Calculated properties

Boltzmann equation in r²SCAN predicts that ordered Cd0.5Zn0.5Sb (Pca2_1, no. 29) has a BTE-calculated mean phonon thermal conductivity κph at room temperature using the r²SCAN functional of 1.43 W/m·K, a 300 K lattice thermal conductivity (LTC) in the lowest-κ direction from r2SCAN Boltzmann transport calculations of 1.29 W/m·K, a κL,max/κL,min at room temperature (r2SCAN, BTE) of 1.18, a r2SCAN BTE mode-averaged phonon linewidth normalized by frequency at room temperature of 4.47 % and a relative coherence contribution to the lattice thermal conductivity at room temperature (BTE, r2SCAN) of 9.43 %. r²SCAN+rVV10 predicts that the (102) surface of Be4TeSe3 (I-42m) has a surface energy of 0.64 J m-2. DFT (r2SCAN) gives Sn4As (R-3m, no. 166) a mean atomic volume of 27.0 A^3/atom. DFT (r2SCAN) predicts that TaTiDyCaO4N2 (Pc, no. 7) has an enthalpy of formation of -2.84 eV/atom. Measurements on SiO2 (rutile (stishovite), P42/mnm) find a highest zone-centre phonon of 967 cm⁻¹ (Raman scattering). DFT (r2SCAN) predicts that silicon(IV) oxide (R32, no. 155) (remark: without LO-TO splitting) has a highest optical phonon frequency at Γ of 1183 1/cm. Meep, on r²SCAN predicts that IrReBaB2 (I-4m2, no. 119) has a wire-grid extinction ratio (ER) at λ = 248 nm of 44.7 dB and a wire-grid transmittance T at λ = 248 nm of 42 %. DFT (r2SCAN) predicts that Zr4B6S (P-6m2, no. 187) has a phonon-limited resistivity at room temperature along the most conductive direction (r2SCAN) of 8.58 μΩ·cm, a ρ_max/ρ_min over crystal directions in r2SCAN of 1.74, an electrical resistivity due to phonon scattering at 77 K, calculated with Ziman's formula and the r2SCAN functional of 0.59 μΩ·cm, a r2SCAN phonon-limited TCR at room temperature of 0.478 % per K, a Drude relaxation time at room temperature (r2SCAN) of 39.8 fs and a Drude plasma frequency calculated with r2SCAN of 3.51 eV. r²SCAN+rVV10 gives Sn19Cu7Ba4 (I-43m, no. 217) a density of 6.45 g/cm³, a ΔE vs. competing phases of 113 meV per atom, a cohesive energy of 3.65 eV/atom and a N(EF) of 0.30 per eV per atom. Boltzmann equation in PET-MAD, on a structure that the potential relaxed and DFT didn't gives K2CsAsTe3 (P2_13, no. 198) (temperature: 300) an isotropic average of the lattice thermal conductivity κl at room temperature from MLP-based BTE calculations of 0.27 W/m·K, a maximum directional lattice thermal conductivity κ_lat at room temperature (BTE with MLIP force constants) of 0.27 W/m·K, a κL along the lowest-κ direction at room temperature (MLIP, BTE) of 0.27 W/m·K, a max/min LTC anisotropy at room temperature (MLIP-BTE) of 1.00, an isotropic average of κl at room temperature in the absence of isotopic disorder (MLFF-based Boltzmann transport calculation) of 0.27 W/m·K and a MLIP-predicted mean relative line width of the phonon modes at room temperature from the Peierls-Boltzmann equation of 4.61 %. DFT (r2SCAN) gives the (11-20) surface of NiTe (R3m) (no spin) a work function Φ of 4.72 eV. hybrid DFT (HSE06) predicts that AgScTe2 (P3m1) has an enthalpy of formation of -0.95 eV/atom. DFT (r2SCAN) gives the (100) facet of TaZnO3 (P-1, no. 2) a surface energy of 0.74 J m-2. hybrid DFT (HSE06) gives BaCu2O4 (P4/mnc) a mean atomic volume of 15.8 A^3/atom. DFT (r2SCAN) gives the (110) surface of La2Mg (I4/mmm) a surface energy of 0.80 J m-2. DFT (r2SCAN) gives ordered BaLaHf0.5Ti1.5O5N (P1, no. 1) a density of 6.80 g/cm³, a ΔE vs. competing phases of 23 meV per atom and a cohesive energy of 6.75 eV/atom. DFT (r2SCAN) predicts that In4AsTe3 (Pm-3m, no. 221) has a mean atomic volume of 28.4 A^3/atom. DFT (r2SCAN) gives IrThH (P-6m2, no. 187) a net spin moment of 0.00 Bohr magnetons per atom. DFT (PBEsol) predicts that the (40-3) facet of actinium sesquioxide (C2/m, no. 12) has a surface energy of 0.70 J m-2. DFT (r2SCAN) predicts that CaSrNaGeN3 (C2/c, no. 15) has a B0 of 86 GPa. r²SCAN+rVV10 predicts that K6O2Se (P-31m, no. 162) has a density of 2.03 g/cm³, a ΔE vs. competing phases of 65 meV per atom and a cohesive energy of 2.73 eV/atom. rev-vdW-DF2 predicts that Os2NBr8 (C2/m, no. 12) has a net spin moment of 0.00 Bohr magnetons per atom. r²SCAN+rVV10 gives the (101) surface of RbVCl6 (C2/c) a surface energy of 0.22 J m-2. DFT (r2SCAN) predicts that V3Si2N6 (R3m, no. 160) has a mean atomic volume of 9.6 A^3/atom. DFT (r2SCAN) predicts that Zr4BN3 (Pm-3m) has a mean atomic volume of 12.6 A^3/atom.